- cubic AlSb in #216, uniaxially strained by +3% along [001]: PBEsol+SOC E_strained − E_unstrained 4.466 meV/atom, uniaxial stress σ (positive in tension) 1.692 GPa
- B2 YMg: optB88-vdW volume per atom 27 A^3/atom [experiment: volume = 27.65 Å³/atom (diffraction)]